First-principles data

Task: estimate the BLYP result for PtPdSi (F-43m).
Answer: DOS within ~0.2 eV of EF 0.491 states/eV per atom and average Fermi velocity 6.463 10⁵ m/s

Q: What does SevenNet-0 (machine-learned potential) give for trigonal Cs3Sb2Cl9 (P321, trigonal) (at 8 gigapascals)?
A: The volume is 25.9 A^3/atom.
As measured, Cs3Sb2Cl9 (P321) at ambient pressure has a volume of 33.68 Å³/atom (diffraction).

Task: estimate the SevenNet-0 (machine-learned potential) result for CdPtF6 (R-3m).
Answer: volume 17.1 A^3/atom
Experimentally, CdPtF6 (R-3) has a volume of 13.82 Å³/atom (diffraction).

Task: estimate the r2SCAN result for Al2Rh (Fm-3m, cubic).
Answer: D_calc 5.268 g/cc, average distance from each atom to its closest neighbor 2.523 Å, lattice parameter along the a axis 5.827 Å and mean bond length between the Rh site and its 8 nearest neighbours 2.523 Å

Task: estimate the HSE06@PBE result for KCl.
Answer: computed minimum direct energy gap 6.331 eV
In experiments on it, the band gap is 8.7 eV.

Q: What does PBEsol give for Mg3LaSi2 (P6/mmm, hexagonal)?
A: The DOS within ~0.2 eV of EF is 0.492 states/eV per atom.

Task: estimate the MACE-MPA-0 (machine-learned potential) result for TaSi7C8 (R3m) (remark: without LO-TO splitting).
Answer: highest phonon wavenumber at q = 0 (without LO–TO splitting) 861 1/cm

Task: estimate the r2SCAN result for Ti2HfPb3O9 (Cmmm, orthorhombic) (remark: doubtful).
Answer: hole conductivity effective mass (directional harmonic mean) 0.484 m₀

Task: estimate the PBEsol result for fluorite-type CoSi2 (Fm-3m) (-1% biaxial strain in the (111) plane).
Answer: DOS within ~0.2 eV of EF 0.335 states/eV per atom, average Fermi velocity 7.593 10⁵ m/s, energy difference ΔE with respect to the unstrained lattice 2.942 meV/atom and average in-plane stress (tensile positive) -3.696 GPa

Q: What does MACE-MPA-0+D3(BJ) (machine-learned potential) give for Zr2PbSrO6 (Amm2, orthorhombic)?
A: The min. optical phonon freq. at Γ (imag. as negative) is 45.90 1/cm.

Task: estimate the AM05 result for M'-LuTaO4 (P2/c) (+1.5% uniaxial strain along [010]).
Answer: computed minimum direct energy gap 4.369 eV

Q: What does PBE give for Ga3AlS6 (R3)?
A: The hole conductivity effective mass (directional harmonic mean) is 0.579 m₀.

Q: What does PET-OMat-S+D3(BJ) (machine-learned potential) give for CuNaH2S2 (Pccm, orthorhombic) (-1% equibiaxial strain in (010)) (remark: doubtful: it relaxed to a cell whose proportions differ from the given one's by over 8%)?
A: The volume is 15.1 A^3/atom.

Task: estimate the PBEsol result for rhombohedral Sb (R-3m, rhombohedral) (+0.5% equibiaxial strain in (0001)).
Answer: volume 30.0 A^3/atom
As measured, unstrained Sb (R-3m) has a volume of 30.20 Å³/atom (diffraction).

Task: estimate the PBEsol result for PdNa2As2 (Cmcm, orthorhombic).
Answer: bulk modulus B 29 GPa

Q: What does r2SCAN give for ordered Zr0.5Ti0.5NbN2 (R3m, rhombohedral) (-2% equibiaxial strain in (0001))?
A: The lattice parameter along the a axis is 3.063 Å, the unit-cell parameter c is 31.15 Å, the D_calc is 7.499 g/cc, the average distance from each atom to its closest neighbor is 2.174 Å, the distance from zirconium to the closest atom in its first coordination shell is 2.238 Å and the longest Zr bond length in the first coordination shell is 2.254 Å.

Task: estimate the r2SCAN result for AgZr3 (Pm-3m, cubic) (-1.5% equibiaxial strain in (001)).
Answer: DOS within ~0.2 eV of EF 1.317 states/eV per atom, average Fermi velocity 2.712 10⁵ m/s, energy difference ΔE with respect to the unstrained lattice 3.661 meV/atom and average in-plane stress (tensile positive) -1.756 GPa

Q: What does rigid-ion Morse (force field) give for ordered Zr0.5Ti0.5O2 (Pmn2_1, orthorhombic) (applied [100]–[010] shear of +2.25%)?
A: The energy difference ΔE with respect to the unstrained lattice is 0.706 meV/atom and the shear component of the stress tensor is 0.522 GPa.

Q: What does PBE give for ordered HgSe0.5Te0.5 (P-4m2, tetragonal) (applied [110]–[001] shear of +5.4%)?
A: The average distance from each atom to its closest neighbor is 2.758 Å, the distance from tellurium to the closest atom in its first coordination shell is 2.835 Å and the longest Te bond length in the first coordination shell is 2.887 Å.

Q: What does PBEsol give for hcp Au (P6_3/mmc, hexagonal) (remark: without LO-TO splitting)?
A: The highest phonon wavenumber at q = 0 (without LO–TO splitting) is 147 1/cm.

Task: estimate the PBE result for ordered Hf0.5Zr0.5SiO4 (I-4m2, tetragonal) (+2% strain applied along the [001] axis).
Answer: mean ε_trans -0.624 %

Q: What does HSE06@PBE give for Li16Ta2P8O (R-3)?
A: The computed minimum direct energy gap is 2.610 eV.

Q: What does r2SCAN give for Fe (Fm-3m, cubic) (remark: doubtful)?
A: The C44 is 277.1 GPa, the Poisson's ratio (Voigt–Reuss–Hill average) is 0.251, the longitudinal sound speed in the polycrystalline material is 7.824 km s⁻¹, the S-wave velocity of the polycrystalline material is 4.511 km s⁻¹ and the Debye temperature ΘD from the average sound velocity is 693.9 K.
When Fe (bcc, Im-3m) is measured, the Debye temperature is 457 K (0 K, calorimetric). When Fe (phase not stated) is measured, the longitudinal speed of sound is 5950 m/s (polycrystal, 293 K, isotropic, unbounded solid). When Fe (α, Im-3m) is measured, the transverse speed of sound is 3.24 km/s (298 K). When Fe (α, bcc, Im-3m) is measured, the Poisson's ratio is 0.29.

Q: What does PBE+D3(BJ) give for Sn2GeSe6 (C2/m, monoclinic) (+1.2% equibiaxial strain in (001))?
A: The energy difference ΔE with respect to the unstrained lattice is 1.502 meV/atom and the average in-plane stress (tensile positive) is 0.829 GPa.